DFT results

## CrAgS2 (No. 160), -0.75% [1-100] uniaxial strain
PBEsol results
V/N: 17.4 Å^3/atom
expt.: unstrained CrAgS2 (R3m): volume = 17.93 Å³/atom (4 K, diffraction)

## ZrSiGe2 (Amm2)
r²SCAN+SOC results
remark: doubtful: it includes the strain energy of another functional's geometry
ΔHf: -0.08 eV atom⁻¹

## ordered InP0.8As0.2 (No. 160)
PBE results
V/N: 27.1 Å^3/atom

## Ga5P2Bi3 (No. 44), under biaxial strain of -1.5% in the (100) plane
PBE results
V/N: 27.2 Å^3/atom